an independent-particle absorption spectrum (r²SCAN, shifted to HSE06's gap) run on Li2ThN2 [P-3m1], gap: HSE06, wavelength: 589, thickness: 500 finished: reciprocal dispersive power = 15.0
PBE+U run on PbFe2F6 [C2/c] (remark: the magnetic order is undecided) finished: maximum atomic magnetic moment μ_max = 3.42 μ_B, magnetic polarization J = 0.00 T, energy gain of the FM state over the most stable alternative spin configuration = 0.0 meV per magnetic atom
r2SCAN run on KFeTi2Se5 [P21/m] finished: maximum atomic magnetic moment μ_max = 3.34 μ_B, magnetic polarization J = 0.00 T, unsigned degree of spin polarisation at EF = 0.0 %, energy gain of the FM state over the most stable alternative spin configuration = -17 meV per magnetic atom
the Hubbard-I limit (on PBEsol, with multiplets scaled to measurement) run on λ-europium borate finished: rare-earth valence (Hubbard-I) = 3, CT energy (filled bands → 4f) = 3.1 eV
r2SCAN run on NaPtAs [Pnma] finished: volumetric mass density = 8.84 g/cc, atomisation energy per atom = 3.75 eV/atom, electronic DOS g(EF) = 0.383 per eV per atom
r²SCAN+U run on Cs3NiGeO5 [P-1] finished: average volume per atom = 22.5 Å^3/atom
HSE06 run on Rb2PdI5 [C2/m] finished: computed minimum direct band gap = 0.94 eV
r²SCAN+U run on bismuth ferrite (BiFeO3) [P63/mmc] finished: net magnetization = 0.00 μB/atom [experiment: BiFeO3 (perovskite): saturation moment per atom = 0.01 μB (in a saturating field, 5 K, weak ferromagnetism of canted antiferromagnet, epitaxial film, SQUID magnetometry)]
PBE run on CsPb2Br2Cl3 [I4cm] finished: volumetric mass density = 4.89 g/cc, energy above the convex hull of competing phases = 7 meV per atom, atomisation energy per atom = 3.04 eV/atom
r2SCAN run on cubic perovskite sodium trifluoroberyllate finished: volumetric mass density = 3.41 g/cc, energy above the convex hull of competing phases = 172 meV per atom, atomisation energy per atom = 4.66 eV/atom
r2SCAN run on LiTaN2 [R-3m], no spin finished: E_f = -1.23 eV/atom
HSE06 run on Rb2MgZnBr6 [P4/m] finished: computed minimum direct band gap = 3.22 eV